r2SCAN predicts that Cd4Hg2S4SeTe (P1) ((001) in-plane biaxial strain of +1.5%) has a lowest optical phonon at the zone centre (negative if imaginary) of 26.92 cm⁻¹. r2SCAN predicts that ordered Hf0.5Zr0.5TaN2 (Pmm2) has a volume of 11.2 Å³/atom. v2-sregTM gives Br4OTlW (C2/m) a density of states within about 0.2 eV of the Fermi level of 0.884 states/eV per atom. optB86b-vdW gives K2CaHfS4 (P2/m) a hole mass (harmonic mean over directions) of 0.564 m_e, a shear modulus (Hill average) of 31.13 GPa, a Young's modulus (Hill average) of 76.71 GPa, a Poisson's ratio (Hill average) of 0.232 and a longitudinal speed of sound in a polycrystal of 4.939 km/s. rVV10 predicts that AgBrCl (P2_1/m) (+2% uniaxial deformation along [010], cell otherwise fixed) has a lowest optical phonon at the zone centre (negative if imaginary) of 29.86 cm⁻¹. r²SCAN+SOC gives NbPt2 (Immm) ((001) in-plane biaxial strain of +1.6%) a volume of 16.1 Å³/atom. Experimentally, unstrained NbPt2 (Immm) has a volume of 15.60 Å³/atom (diffraction). PBEsol+DMFT predicts that PV (P-6m2) has a largest lasting moment of a d shell in the paramagnet of 0.120 μB, a largest instantaneous moment of a d shell of 1.837 μB and a mass enhancement of the quasiparticles of 1.231. DD-r²SCANH gives HOSeY (P2_1/m) (-4.5% (001) biaxial strain, out-of-plane dimension fixed) a calculated smallest direct gap of 4.180 eV.